Calculated properties

Crystal	Space group	System	Theory	Remark	Result	observed
Fe2Co2PtNi	P4/mmm	(110) surface, 4.1 Å film	DFT-PBE	-	work function 4.83 eV	-
Ti3HfCN3	R3m	V(N)^{0} (site 3 of 3), biaxial ε∥ = +4.5% on (0001), 32 atoms/cell	DFT-PBEsol	-	mean outward shift of the defect site's first shell of neighbours 0.064 Å; largest shift of a host atom 0.101 Å	-
beta-cobalt	-	(001) facet, 8.7 Å thick layer	DFT-PBE	doubtful: it includes the strain energy of another functional's geometry	surface energy 2.48 J/m²	Co (Fm-3m): mean surface energy 1.95 J/m² (solid at melting point)
cadmium zinc telluride Cd2ZnTe3	I-4m2	(100) facet, 6.8 Å thick layer	PBE+D3(BJ)	-	electron affinity 3.54 eV	-
calcite-type gallium borate	-	-	DFT-PBEsol	-	theoretical widest gap near the Fermi level 4.160 eV; theoretical gap between filled and empty levels 4.160 eV	-
iron cobalt boride FeCo3B2	Fmm2	(110) facet, 3.6 Å thick layer	DFT-PBE	-	theoretical band gap 0.00 eV	-
ordered Ga0.5Al0.5P	Cm	-	DFT-PBEsol	-	volume 20.3 Å³ per atom	-
intermetallic Cu3Ni	Pm-3m	(111) facet, 6.1 Å thick layer	DFT-PBEsol	doubtful	density of states within about 0.2 eV of the Fermi level 0.481 states/eV per atom	-
löllingite (iron diarsenide)	-	(010) facet, 12.0 Å thick layer	DFT-PBE	-	work function 4.91 eV	-
antifluorite magnesium plumbide	-	-	DFT-r2SCAN	-	lattice constant a 6.823 Å	a = 6.85 Å (antifluorite)
YScSi2O7	C2	-	MACE-MPA-0 (machine-learned potential)	-	formation energy -3.37 eV per atom	-
ordered Hf0.5Zr0.5O2	Pc	(010) facet, 5.2 Å thick layer	DFT-PBEsol	-	ionization energy 7.34 eV	-
GaBP2	R3m	(11-20) facet, 5.2 Å thick layer	optB88-vdW	-	electron affinity 3.90 eV	-
SnPt2S2Se4	C2	-	HSE06@PBE	-	theoretical band gap 1.26 eV	-
fluorite-type nickel disilicide	-	(111) facet, 15.6 Å thick layer	DFT-PBEsol	-	surface energy 1.22 J/m²	-
omega-titanium	-	V(Ti)^{0} (14-fold site), 36-atom supercell	DFT (LDA)	-	density of states within about 0.4 eV of the Fermi level 1.238 states/eV per atom	-
lanthanum silver oxide LaAgO2	R-3m	(11-20) facet, 3.8 Å thick layer	PBE+D3	-	ionization energy 4.75 eV	-
InGa5Te5Se	Cm	-	MACE-MPA-0+D3(BJ) (machine-learned potential)	without LO-TO splitting	highest zone-center phonon 248 cm⁻¹	-
tetragonal strontium titanate	-	-	DFT-PBEsol	-	lattice constant a 5.489 Å; lattice constant c 7.814 Å; density 5.176 g/cm³; mean distance to the nearest neighbour 2.085 Å; shortest distance between two atoms 1.951 Å	a = 5.511, c = 7.796 Å (diffraction); SrTiO3 (cubic, Pm-3m): density 5.1 g/cm³ (298 K)
Al2In2Sb3N	Cmm2	-	DFT-PBE	-	formation energy -0.03 eV per atom	-
Cs2SiF6 (cesium hexafluorosilicate)	Fm-3m	(110) facet, 12.5 Å thick layer	PET-OMAD-S (machine-learned potential)	-	surface energy 0.14 J/m²	-
Li2NbBiO6	R-3	-	DFT-PBE	-	theoretical smallest direct gap 1.465 eV	-
GaSc2AlO6	R3	-	DFT-PBEsol	-	volume 10.2 Å³ per atom	-
ordered Sn0.25Si0.25Ge0.5SSe	Pm	-	DFT-r2SCAN	doubtful: it includes the strain energy of another functional's geometry	energy of mixing from SnGeS2Se2 and SiGeS2Se2 in the P21/m structure 16.20 meV/atom	-